Calculated properties

DFT-LDA run on Sr2CuO2Br [#166] finished: average volume per atom = 20.8 Å^3/atom [experiment: volume 22.21 Å³/atom (diffraction)]
DFT (PBE) run on TaNb3C4 [#25] finished: mean density of states in a window of roughly ±0.4 eV centred on E_F = 0.455 states/eV per atom
PET-OMAD-S (machine-learned potential) run on HfTiNb2C2N2 [#156], superlattice period 1 + 1 finished: average volume per atom = 10.7 Å^3/atom
r2SCAN meta-GGA run on ZrTiSi2 [#11] finished: mean Zr–neighbor distance (7 nearest neighbors) = 2.732 Å
DFT (PBE) run on TaNbCN [#25], superlattice period 3 + 3 finished: formation energy per atom = -0.71 eV per atom
DFT (PBEsol) run on HfSiC2 [#186] finished: calculated E_g = 0.96 eV
PBE+D3(BJ) run on Sb2SSeTe, atomically thin sheet, bilayer, parallel stacking, Te over Sb finished: calculated minimum direct energy gap = 0.444 eV
revTPSS run on FeCoPdNi [#47] (remark: doubtful: it includes the strain energy of another functional's geometry) finished: formation energy per atom = -0.03 eV per atom
LAK run on cubic BaZrO3 [Pm-3m] (remark: doubtful: it includes the strain energy of another functional's geometry) finished: formation energy per atom = -3.64 eV per atom [experiment: formation enthalpy -1779.5 kJ/mol (298 K)]
PET-OMAD-S (machine-learned potential) run on LiLaCdSb2 [#47] finished: formation energy per atom = -0.58 eV per atom
rVV10 run on GeBi2SeTe3, sheet finished: a = 4.313 Å, mean nearest-neighbour distance = 3.014 Å, separation of the outermost nuclei along the surface normal = 11.41 Å
HSEsol run on SnTiSe4 [#82] finished: calculated E_g = 1.33 eV
PBE+D3(BJ) run on Pt2SeSTe2 [#156], superlattice period 2 + 2 finished: average volume per atom = 21.0 Å^3/atom
DFT-LDA run on platinum diselenide (PtSe2), atomically thin sheet finished: ionization energy = 5.88 eV
DFT (PBEsol) run on cubic STO finished: density = 5.141 g/cm³, mean nearest-neighbour distance = 2.111 Å, a = 3.899 Å, mean Sr–neighbor distance (12 nearest neighbors) = 2.757 Å [experiment: density 5.13 g/cm³ (synthetic), a = 3.905 Å (cubic perovskite, bulk)]
mBJ run on Ga4P3As [#38] finished: harmonic mean of the directional hole effective masses = 0.253 m_0
HSE06 hybrid DFT run on Na2Ag2TeSe [#129], superlattice period 2 + 2 finished: calculated E_g = 1.01 eV
DFT-LDA run on InGaSeTe, atomically thin sheet, 2L, θ = 180°, Te atop In (remark: doubtful) finished: ionization energy = 5.66 eV
DFT (PBEsol) run on NaLiTe [#129] finished: formation energy per atom = -0.98 eV per atom
DFT (PBE) run on YIrAl [#74] finished: average volume per atom = 18.5 Å^3/atom
r2SCAN meta-GGA run on MnS2, sheet, two layers, turned 180°, S over S finished: largest local spin magnetic moment μ_spin = 2.924 Bohr magnetons
DFT (PBE) run on Cu2TlInSe2S2 [C2], 1 + 1 superlattice finished: mean Se–neighbor distance (4 nearest neighbors) = 2.573 Å, mean S–neighbor distance (4 nearest neighbors) = 2.455 Å
r2SCAN meta-GGA run on PtPdTe2SeS [#6], superlattice period 1 + 1 finished: mean density of states in a window of roughly ±0.4 eV centred on E_F = 0.337 states/eV per atom
DFT (PBE) run on FeCoNi [#156] finished: mean density of states in a window of roughly ±0.4 eV centred on E_F = 1.205 states/eV per atom, spin polarization P close to the Fermi level = -59.62 %, largest local spin magnetic moment μ_spin = 2.495 Bohr magnetons